DFT results

TbAl2Si2 [P-3m1] by vdW-DF-cx → volume 19.8 Å³/atom; vs experiment: volume = 20.00 Å³/atom (diffraction)
hexagonal LiIO<sub>3</sub> by r²SCAN+U → volume 13.4 Å³/atom; vs experiment: volume = 13.44 Å³/atom (diffraction)
AgAuTe<sub>4</sub> [P2/c, #13] by r²SCAN+rVV10 → volume 28.4 Å³/atom; vs experiment: volume = 27.76 Å³/atom (diffraction)
Sc<sub>2</sub>NiP [Amm2, #38] by r2SCAN meta-GGA → volume 16.7 Å³/atom
Li<sub>3</sub>Ni<sub>5</sub>O<sub>10</sub> [P-1, #2] by r²SCAN+U → volume 9.2 Å³/atom
Sc<sub>5</sub>SbSe<sub>4</sub> [R-3m, #166] by r2SCAN meta-GGA → volume 21.3 Å³/atom
Ta13W3 [Amm2] by r²SCAN+rVV10 → volume 17.4 Å³/atom
Ti<sub>5</sub>Bi [P-62m, #189] by r²SCAN+rVV10 → volume 18.2 Å³/atom
TlGaO<sub>2</sub> [Ima2, #46] by r²SCANh → volume 15.6 Å³/atom
CaAu<sub>2</sub>O<sub>4</sub> [I4<sub>1</sub>/a, #88] by r2SCAN meta-GGA → volume 13.0 Å³/atom; vs experiment: volume = 12.86 Å³/atom (diffraction)
Hf<sub>2</sub>AlGe<sub>3</sub> [Amm2, #38] by r2SCAN meta-GGA → volume 17.7 Å³/atom
Fe<sub>8</sub>Ga [R-3, #148] by r2SCAN meta-GGA → volume 11.9 Å³/atom